Simulation summary

- ordered Ba0.5Sr0.5GaF5 (space group #5): HSE06 volume 16.7 Å^3/atom
- Hf3WPd4Si4 (space group #6): SevenNet-0 (machine-learned potential) volume 15.8 Å^3/atom
- B1 TmSb: MACE-MPA-0 (machine-learned potential) volume 28.9 Å^3/atom [lab value: volume = 29.65 Å³/atom (diffraction)]
- MgIr2Zn6 (space group R-3m): PBEsol volume 13.8 Å^3/atom
- Ca3Ag2F8 (space group #10): r2SCAN volume 18.1 Å^3/atom
- HfSSe (space group #8): r²SCAN+D3(BJ) volume 23.8 Å^3/atom
- Li6LaCeBi4 (space group #12): PBEsol volume 23.3 Å^3/atom
- TaVSi2AsP (space group #99): PBEsol volume 14.4 Å^3/atom